According to PBE, NbVN2 (Pmma) has a formation energy from the elements of -1.08 eV/atom.

According to PBE, Cr<sub>2</sub>As (#129) (-2% (001) biaxial strain) has a D(E) averaged from about 0.4 eV below to about 0.4 eV above E<sub>F</sub> of 0.835 states/eV per atom and a max. atomic spin moment m<sub>s</sub> of 1.148 μ_B. Experimentally, unstrained Cr2As (P4/nmm) has an ordered moment of 1.34 μB (for Cr, neutron diffraction).

At the r2SCAN level, CaCo2Si4O12 (C2) shows an atomic volume of 11.2 Å³/atom.

According to MACE-MPA-0 (machine-learned potential), rhombohedral TiBaO<sub>3</sub> (+1% (0001) biaxial strain) has a strain energy of 2.325 meV per atom and a mean in-plane normal stress in the tension-positive convention of 2.686 GPa.

At the r2SCAN level, AlInScN<sub>3</sub> (#156) (+1.5% [11-20] uniaxial strain) shows an average transverse strain of -0.350 %.

According to PBE, HfZnP<sub>2</sub> (#160) (pressurized to 1 GPa) has a lattice constant a of 4.040 Å, a lattice constant c of 19.23 Å, a density ρ of 5.605 g/cm^3 and a mean nearest-neighbour (NN) spacing of 2.429 Å.

According to PBE, Al<sub>2</sub>GaIn<sub>4</sub>P<sub>7</sub> (#160) (pressurized to 0.5 GPa) has an electron effective mass m* of 0.11 m_0.

At the PBEsol level, Cs3AgO (P63/mmc) (-1% biaxial strain in the (10-10) plane) shows a calculated E<sub>g</sub> of 1.44 eV.

According to PBEsol, FeRuCTe (#31) (remark: not the ground state) has a density ρ of 8.396 g/cm^3, a mean nearest-neighbour (NN) spacing of 2.037 Å, a lattice constant a of 3.225 Å, a unit-cell parameter b of 6.381 Å, a lattice constant c of 5.700 Å and an average distance from the Te site to its 6 nearest neighbors of 2.809 Å.

At the HSE06@PBE level, ordered Ge<sub>0.1</sub>Si<sub>0.9</sub> (#8) (+2% [010] uniaxial strain) shows a calculated lowest direct band-gap energy E<sub>dir</sub> of 1.473 eV.

According to r2SCAN, TaLaO<sub>4</sub> (#13) (-1% [001] uniaxial strain) has a maximum first-shell bond length around tantalum of 2.208 Å and an average transverse strain of 0.365 %.

According to PBE, AuMg<sub>5</sub> (#155) has an atomic volume of 20.4 Å³/atom.

At the PET-OMat-S (machine-learned potential) level, FeCo2Ni (Pmmm) shows a minimum optical phonon frequency ω<sub>min</sub> at the Γ point (imaginary modes negative) of 120.0 cm-1.

According to GW (G0W0@PBE), NbBiO<sub>4</sub> (#65) has a calculated lowest direct band-gap energy E<sub>dir</sub> of 2.089 eV. Measurements on NbBiO4 (P-1) find a band gap of 3.36 eV (powder, diffuse reflectance).

According to PBE, NiFe (P4/nmm) (+2% biaxial strain in the (110) plane, other dimensions held) has a D(E) averaged from about 0.2 eV below to about 0.2 eV above E<sub>F</sub> of 0.947 states/eV per atom, a mean carrier speed at the Fermi energy of 2.968 10⁵ m/s, a spin polarisation near the Fermi level of -62.18 %, a max. atomic spin moment m<sub>s</sub> of 2.701 μ_B, a strain energy of 8.982 meV per atom and a mean in-plane normal stress in the tension-positive convention of 6.799 GPa. Experimentally, unstrained Fe0.5Ni0.5 (alloy, Fm-3m) has an ordered moment of 2.6 μB (for Fe, neutron diffraction and magnetometry).

At the r2SCAN level, γ-AlLiO<sub>2</sub> (+1% (001) biaxial strain) shows a calculated lowest direct band-gap energy E<sub>dir</sub> of 5.354 eV.